AM05 gives trigonal In2PAs [No. 156] a cell volume per atom of 26.9 Å^3/atom.
HSE03 gives hexagonal RuNi2Cu [No. 187] (+0.5% equibiaxial strain in (11-20)) a cell volume per atom of 11.8 Å^3/atom.
DFT-HSE06 gives tetragonal NaBeSb [No. 129] a cell volume per atom of 21.2 Å^3/atom. As measured, NaBeSb (P63/mmc) has a volume of 23.10 Å³/atom (diffraction).
DFT-r2SCAN predicts that rhombohedral SbAlF6 [No. 148] has a cell volume per atom of 13.5 Å^3/atom.
PET-OMat-S (machine-learned potential) gives tetragonal Hf3ZrV4Ge4 [No. 107] a cell volume per atom of 16.7 Å^3/atom.
GAM gives trigonal Ba3MgTa2O9 [No. 164] a cell volume per atom of 14.2 Å^3/atom. When it is measured, the volume is 13.65 Å³/atom (diffraction).
DFT-PBEsol predicts that LuAl [Pm-3m] has a cell volume per atom of 20.8 Å^3/atom.
DFT-PBEsol predicts that monoclinic BeMg3SeTe3 [No. 8] has a cell volume per atom of 28.4 Å^3/atom.
PET-OMat-S (machine-learned potential) gives tetragonal MgPt2Ga [No. 139] a cell volume per atom of 15.4 Å^3/atom.
DFT-r2SCAN predicts that rhombohedral ZnSiN2 [No. 166] (uniaxial strain ∥ [0001]: +0.5%) has a cell volume per atom of 8.6 Å^3/atom.
DFT-PBEsol gives hexagonal Zr3Pb [No. 194] a cell volume per atom of 22.1 Å^3/atom.
SevenNet-l3i5+D3(BJ) (machine-learned potential) gives tetragonal YScO2S [No. 99] a cell volume per atom of 16.9 Å^3/atom.
HISS gives In5N2AsSb2 [Cm] a cell volume per atom of 23.9 Å^3/atom.
DFT-HSE06 gives trigonal Ba3Sc2ZrO9 [No. 164] (+1.5% equibiaxial strain in (11-20)) a cell volume per atom of 14.9 Å^3/atom.
DFT (LDA) gives trigonal HfNbRu2N4 [No. 156] a cell volume per atom of 11.8 Å^3/atom.
MACE-MPA-0 (machine-learned potential) gives InGa2As2Sb [Cm] a cell volume per atom of 27.9 Å^3/atom.
MACE-MPA-0 (machine-learned potential) gives monoclinic Cd3Zn3SeOTe4 [No. 8] a cell volume per atom of 28.6 Å^3/atom.
vdW-DF2 gives Rh2PdZn3 [P4/mmm] (-0.5% biaxial strain in the (100) plane) a cell volume per atom of 15.3 Å^3/atom.
DFT-HSE06 predicts that monoclinic InAlSe2 [No. 15] has a cell volume per atom of 27.9 Å^3/atom.
DFT-PBEsol predicts that cooperite (PtS) (uniaxial strain ∥ [100]: +2%) has a cell volume per atom of 18.5 Å^3/atom. As measured, unstrained PtS (P42/mmc) has a volume of 18.36 Å³/atom (diffraction).
DFT-PBEsol predicts that TaOsRh2 [P4/mmm] has a cell volume per atom of 14.4 Å^3/atom.
DFT-r2SCAN predicts that tetragonal YNbO4 [I41/a] has a cell volume per atom of 12.4 Å^3/atom. As measured, YNbO4 (C2/c) has a volume of 12.36 Å³/atom (diffraction).
r2SCAN+rVV10 predicts that orthorhombic AgCu3Al2 [No. 65] has a cell volume per atom of 13.3 Å^3/atom.
r2SCAN+D3(BJ)-ATM gives AuAgCl6 [R-3] a cell volume per atom of 23.6 Å^3/atom.
DFT-PBEsol gives rhombohedral PbB2ZrO6 [No. 148] a cell volume per atom of 12.3 Å^3/atom.
r2SCAN+D3(BJ) predicts that Ta2CdCl6 [C2/m] has a cell volume per atom of 23.2 Å^3/atom.
DFT-r2SCAN gives hexagonal MnCuGa [No. 194] (+2.4% equibiaxial strain in (11-20)) a cell volume per atom of 14.0 Å^3/atom.
PET-OMat-S (machine-learned potential) predicts that MnFe5Al3 [Fmm2] has a cell volume per atom of 11.5 Å^3/atom.
PET-OMat-S+D3(BJ) (machine-learned potential) predicts that monoclinic OsHBr6 [No. 12] has a cell volume per atom of 26.9 Å^3/atom.
SevenNet-0 (machine-learned potential) predicts that cubic Ba4N3F [No. 221] has a cell volume per atom of 24.0 Å^3/atom.
MACE-MPA-0 (machine-learned potential) predicts that Ba2CaTaSe6 [C2/m] (remark: doubtful: it relaxed to a cell whose proportions differ from the given one's by over 8%) has a cell volume per atom of 30.5 Å^3/atom.
DFT-HSE06 gives orthorhombic La3SbAs2 [No. 71] a cell volume per atom of 31.3 Å^3/atom.